compound; space group; system; measured; method; volume [Å³ per atom]
ordered Sc₀.₇₅In₀.₂₅N; R3̄m, rhombohedral; -; -; PET-MAD-S 1.6 (machine-learned potential); 12
Zr₃CN; R3c, rhombohedral; (0001)-plane biaxial strain: +1.2%; -; DFT-LDA; 15
WMo3Te8; P-6m2; -; -; r2SCAN+rVV10; 26
Na₂H₂OSe; Pm, monoclinic; at a pressure of 12 GPa; -; PET-MAD-S 1.6 (machine-learned potential); 12
Ni3Al; Fm-3m; at 12 GPa; -; DFT (PBEsol); 10
AlCu₂Mo; P4/mmm, tetragonal; -; -; DFT (PBE); 13
AlMn₃Li₂O₈; P2/c, monoclinic; -; -; PBE+U; 10
AlGa₄InP₆; R3, rhombohedral; -; -; GFN1-xTB (tight binding); 23
RbGdW2O8; C2/c; -; volume = 13.53 Å³/atom (293 K, diffraction); PBE+U; 14
Co3Ni2Si10; I4/mmm; -2.4% biaxial strain in the (110) plane; -; DFT (PBE); 13
Ni₂FeMn; Imm2, orthorhombic; (001)-plane biaxial strain: +0.5%; -; MACE-MPA-0 (machine-learned potential); 12
cubic CoGe; -; -; -; MACE-MPA-0 (machine-learned potential); 12